Formula	Space group	System	experiment	Method	Remark	Result
ZnHfO3	Amm2, No. 38	-	-	DFT-r2SCAN	-	volume per atom 16.8 Å³ per atom
perovskite potassium trifluoromagnesate	Pm-3m, No. 221	-	volume = 12.70 Å³/atom (diffraction)	AFQMC	-	volume per atom 12.7 Å³ per atom
CsZnAs	P-6m2, No. 187	-	-	MACE-MPA-0 (machine-learned potential)	-	elastic constant C44 10.19 GPa; Poisson's ratio (Voigt–Reuss–Hill average) 0.236; polycrystalline longitudinal sound velocity 3.151 km s⁻¹; isotropic aggregate VS 1.851 km s⁻¹; θD from elastic constants 192.5 K
CoFI	P21/m, No. 11	-	-	BEEF-vdW	-	softest optical mode frequency at q = 0 (negative if unstable) 42.16 cm^-1
PbF4	I41/amd	-	-	DFT-r2SCAN	-	static k value 9.1
In2B2PSb3	P3m1, No. 156	-	-	DFT-HSE06	without LO-TO splitting	top zone-centre optical mode 651 cm^-1
K3NbS4	I-43m	-	-	PET-OMAD-S (machine-learned potential)	-	volume per atom 28.2 Å³ per atom
W2GaC	P63/mmc, No. 194	-	-	PET-OMat-S (machine-learned potential)	without LO-TO splitting	top zone-centre optical mode 596 cm^-1
Hf2PtNiGe2	R3m, No. 160	using the Ti2PtNiGe2 cell parameters	-	DFT-PBEsol	-	softest optical mode frequency at q = 0 (negative if unstable) 97.51 cm^-1
LuTaO4 (lutetium orthotantalate)	I-4m2, No. 119	-	-	DFT-HSE06	-	calculated bandgap 4.15 eV
tetragonal zirconium oxide sulfide	P4/nmm, No. 129	-	ZrOS (P213): volume = 15.40 Å³/atom (diffraction)	DFT-PBEsol	-	volume per atom 13.4 Å³ per atom
KH2N	P21/m, No. 11	-	highest zone-centre phonon = 3253 cm⁻¹ (powder, 295 K, ATR FT-IR)	DFT-r2SCAN	without LO-TO splitting	top zone-centre optical mode 3440 cm^-1